DFT results

MS2 predicts that TeMoO6 (P4/mmm, No. 123) (2.5 GPa) has a V/N of 13 Å^3/atom.
PBE gives CSi2 (C2/m, No. 12) ((100) biaxial strain, ε = -1.6%) a V/N of 13 Å^3/atom.
LDA gives HfSSe (P3m1) a V/N of 22 Å^3/atom.
PBE+U predicts that LiNiGeO4 (Cmcm, No. 63) has a V/N of 10 Å^3/atom.
In experiments on unstrained SiO2 (P6222), the volume is 13.23 Å³/atom (diffraction). BKS (force field) predicts that beta-quartz silicon dioxide ((11-20) biaxial strain, ε = +2%) has a V/N of 14 Å^3/atom.
rigid-ion Morse (force field) gives MgZnSnO4 (Imma, No. 74) (1.5 GPa) a V/N of 11 Å^3/atom.
PBE predicts that Sr2AsNbO6 (P4/mmm) has a V/N of 14 Å^3/atom.
PBE predicts that Al4GaP4Sb (Cm) (-3% biaxial strain in the (001) plane) has a V/N of 22 Å^3/atom.
r²SCAN gives TiW2NbO8 (Pmmm, No. 47) (+2% [010] uniaxial strain) a V/N of 11 Å^3/atom.
Measurements on Ti (P63/mmc) find a volume of 17.66 Å³/atom (diffraction). PBE gives Ti (Fm-3m) a V/N of 17 Å^3/atom.
Experimentally, RbLaF4 (Pnma) has a volume of 16.84 Å³/atom (295 K, diffraction). LDA gives RbLaF4 (R-3m, No. 166) a V/N of 18 Å^3/atom.
PBEsol gives Ba2Hg3As2O2 (I4/mmm, No. 139) a V/N of 21 Å^3/atom.
PET-OMat-S (machine-learned potential) gives SrCaCu2O4 (P4/mmm, No. 123) ((110) biaxial strain, ε = -3%) a V/N of 12 Å^3/atom.
PBE gives Co3InSnS2 (R-3m) (-1.5% biaxial strain in the (11-20) plane) a V/N of 15 Å^3/atom.
SevenNet-l3i5 (machine-learned potential) predicts that Ba3HfTi2O9 (Pmm2) has a V/N of 14 Å^3/atom.
SevenNet-l3i5 (machine-learned potential) gives Ti2NbCN2 (P3m1, No. 156) a V/N of 10 Å^3/atom.
PBEsol predicts that FePtNi (P3m1, No. 156) ((0001) biaxial strain, ε = +2%) has a V/N of 13 Å^3/atom.
GFN1-xTB (tight binding) gives zinc-blende beryllium selenide (F-43m, No. 216) (-3.6% [111] uniaxial strain) a V/N of 17 Å^3/atom.
SevenNet-0 (machine-learned potential) predicts that LaBiFe2O6 (R3, No. 146) has a V/N of 13 Å^3/atom.
SevenNet-0 (machine-learned potential) gives Hf2ZrO6 (I4/mmm) a V/N of 11 Å^3/atom.
Experimentally, ScTe (P63/mmc) has a volume of 24.71 Å³/atom (293 K, diffraction). AM05 gives ScTe (scandium monotelluride) (P63/mmc, No. 194) a V/N of 25 Å^3/atom.
PBE predicts that Fe3Pt2Co3 (P-4m2, No. 115) ((001) biaxial strain, ε = +1%) has a V/N of 13 Å^3/atom.
Measurements on LiPb (R-3m) find a volume of 22.21 Å³/atom (diffraction). PET-MAD-S 1.6 (machine-learned potential) gives LiPb (P-6m2) a V/N of 23 Å^3/atom.
PBEsol predicts that Co3NiSi8 (Cmmm, No. 65) ((001) biaxial strain, ε = -1.5%) has a V/N of 12 Å^3/atom.